Simulation summary

Cu₂Ga₂SeS₃ (#5)
functional: hybrid DFT (HSE06)
computed minimum direct band gap: 1.99 eV
experiment: CuGaS1.5Se0.5 (alloy, I-42d): band gap 2.29 eV (experimental value quoted from Samanta)

orthorhombic calcium titanium oxide (#62)
functional: hybrid DFT (HSE06)
computed minimum direct band gap: 3.92 eV
experiment: smallest direct gap 3.5 eV (orthorhombic perovskite, Gamma-Gamma, approximate)